Simulation summary

## D022 NbPd3 in I4/mmm, no. 139, P = 2 GPa
TPSS results
density of states within about 0.2 eV of the Fermi level: 0.468 states/eV per atom
mean Fermi velocity: 4.575 10⁵ m/s

## H6 Mg1 Mn1 in P312, no. 149
TASK results
remark: not the ground state
theoretical band gap: 0.84 eV

## Cu3 W13 in Amm2, no. 38
PET-MAD-S 1.6 (machine-learned potential) results
shear modulus (Hill average): 97.89 GPa
Young's modulus (Hill average): 258.4 GPa
Poisson's ratio (Hill average): 0.320
longitudinal speed of sound in a polycrystal: 4.597 km/s
transverse speed of sound in a polycrystal: 2.364 km/s
elastic Debye temperature: 317.6 K

## PbCd2STe2 in Imm2, +1% biaxial strain in the (001) plane
HSE06 results
theoretical band gap: 1.63 eV

## Ir5 Ni2 Pt3 in Cm, no. 8, ordered, space group Cm, 50% unlike pairs
PET-OMat-S (machine-learned potential) results
energy relative to the Cm order with 52% unlike pairs: 3.807 meV/atom

## Pt1 Ta2 Te6 in C2/m, no. 12, P = 1 GPa
r²SCAN+D3(BJ) results
volume: 26.4 Å³/atom

## GeO2 (germania) in C2/m, no. 12
r2SCAN results
volume: 21.6 Å³/atom
measured: GeO2 (P42/mnm): volume = 9.20 Å³/atom (diffraction)

## In4 Pb1 Pd6 Sn1 in C2/m, no. 12, (100) in-plane biaxial strain of -0.5%
PBEsol results
density of states within about 0.4 eV of the Fermi level: 0.318 states/eV per atom
energy relative to the unstrained cell: 0.455 meV/atom
mean in-plane stress, positive in tension: -0.789 GPa

## bromoform (CHBr3) in P63, at 1.5 GPa
HSE06+D3 results
theoretical band gap: 5.03 eV

## Mn3 Mo1 Nb2 in R-3m, no. 166
r²SCAN+rVV10 results
remark: doubtful
volume: 14.6 Å³/atom

## Al1 Bi1 Se1 in Cmc21, no. 36
r2SCAN results
lattice constant a: 3.586 Å
lattice constant b: 15.86 Å
lattice constant c: 6.256 Å
density: 5.879 g/cm³
mean distance to the nearest neighbour: 2.527 Å

## TiP-type HfAs in P63/mmc
PET-OMAD-S (machine-learned potential) results
energy of formation: -1.06 eV/atom

## In2 O1 Y4 in P21/m, no. 11, (001) in-plane biaxial strain of -2%
SOGGA11 results
density of states within about 0.4 eV of the Fermi level: 0.614 states/eV per atom

## C14H24Pb2 in C2/m, no. 12
HISS results
remark: doubtful
hole mass (harmonic mean over directions): 2.852 m_e

## Co2 Fe1 Ni1 in I-4m2, no. 119, (001) in-plane biaxial strain of +1.6%, no out-of-plane cell relaxation
r2SCAN results
net moment: 1.78 μB/atom

## CdHfO3 (cadmium hafnate) in R-3, no. 148, keeping the ZnHfO3 lattice
HSE06 results
theoretical smallest direct gap: 5.397 eV